Mg5S3Te2 (100) surface (space group I-4m2), thickness t = 8.6 Å / DFT-r2SCAN / electron affinity: 3.0 eV
Cd2SiGeAs4 (space group I-4) / PET-MAD-S 1.6+D3(BJ) (machine-learned potential) / bulk modulus: 65 GPa
Sc3In2N5 (110) surface (space group I4/mmm), thickness t = 9.1 Å / DFT-PBEsol / surface energy: 1.1 J/m²
Al2AsSb (11-20) surface (space group P3m1), thickness t = 10.4 Å / PBE+D2 (remark: doubtful: it includes the strain energy of another functional's geometry) / surface energy: 0.7 J/m²
wurtzite GaP (space group P63mc) / WC / theoretical smallest direct gap: 1.253 eV; vs observed: GaP (wurtzite, P63mc): band gap 2.13 eV (nanostructure, 4 K)
costibite CoSbS / DFT-r2SCAN / density of states within about 0.2 eV of the Fermi level: 0.093 states/eV per atom
ScGaAlInO6 (space group R3) / MACE-MPA-0 (machine-learned potential) / formation energy: -2.6 eV per atom
LiYAlSi2 (space group Imm2), V_Al^× defect, supercell of 35 atoms / DFT-PBE / density of states within about 0.4 eV of the Fermi level: 0.439 states/eV per atom
TaC (space group F-43m), (110) surface, 13.6 Å film / DFT-r2SCAN / theoretical band gap: 0.0 eV
GaAl7N8 (space group Cm), V_N^× defect (site 2 of 8), supercell of 32 atoms / DFT (LDA) (remark: doubtful) / net spin moment of the cell: 0.118 μB / largest spin moment on one atom: 0.019 μB
Ga4AlAs5 (space group Imm2) / DFT (LDA) / theoretical widest gap near the Fermi level: 0.497 eV / theoretical gap between filled and empty levels: 0.497 eV; vs observed: Al0.2Ga0.8As (alloy, F-43m): band gap 1.76 eV (film, low temperature, -400 mV bias, photocurrent onset)
TaMo3N4 (space group C2/m), (010) surface, 5.7 Å film / DFT-PBEsol / work function: 3.9 eV
Mg2SnGeO6 (space group R3), Sn_Ge^× defect, 40-atom cell, μ_i = μ_i(pure element) / PET-OMat-S (machine-learned potential) / formation energy: 0.3 eV
GeP3 (space group R-3m), Ge_P^× defect, supercell of 32 atoms / DFT-PBEsol / density of states within about 0.4 eV of the Fermi level: 0.224 states/eV per atom
Ta2VN3 (space group P-6), Hf_Ta defect (6-fold site), with 8.33% hafnium / DFT (LDA) / density of states within about 0.4 eV of the Fermi level: 0.198 states/eV per atom
alpha-cristobalite SiO2, H_i^× defect, supercell of 24 atoms / HSE06@PBE / theoretical widest gap near the Fermi level: 5.370 eV / theoretical gap between filled and empty levels: 5.370 eV / net spin moment of the cell: 1 μB / largest spin moment on one atom: 0.263 μB; vs observed: undoped SiO2 (quartz, P3121): band gap 9.0 eV (approximate)
WMoSi4 (110) surface (space group C2/m), thickness t = 8.9 Å / DFT-PBE / theoretical band gap: 0.0 eV
NbWMo2Se8 (space group P-6m2) / GFN1-xTB (tight binding) / density of states within about 0.4 eV of the Fermi level: 0.284 states/eV per atom
Ga2S3 (space group R-3c) / PET-OMat-S (machine-learned potential) / elastic constant C44: 11.54 GPa / Poisson's ratio (Hill average): 0.374 / longitudinal speed of sound in a polycrystal: 5.207 km/s / transverse speed of sound in a polycrystal: 2.338 km/s / elastic Debye temperature: 295.5 K
NiGaS2Br2 (space group Pmm2), 2D slab, 2-layer-thick film / rVV10 / magnetic moment: 0.0 μB per atom
AuCu (11-20) surface (space group P-6m2), thickness t = 7.1 Å / DFT-PBE / mean distance to the nearest neighbour: 2.586 Å / distance between the film's outermost nuclei: 5.740 Å / shortest distance between two atoms: 2.515 Å
Ga2AlSbAs2 (010) surface (space group Imm2), thickness t = 8.3 Å / DFT-PBEsol / electron affinity: 4.1 eV
CsHg2 (space group Fd-3m), K_Cs defect, site fraction 1/8 / DFT-r2SCAN (remark: doubtful) / density of states within about 0.4 eV of the Fermi level: 0.684 states/eV per atom
Al2SiO5 (001) surface (space group Cmcm), thickness t = 9.1 Å / HSE06@PBE / theoretical band gap: 7.1 eV; vs observed: bulk Al2SiO5 (Pnma): band gap 9.1 eV (single crystal, XPS valence edge plus core-level electron energy loss onset)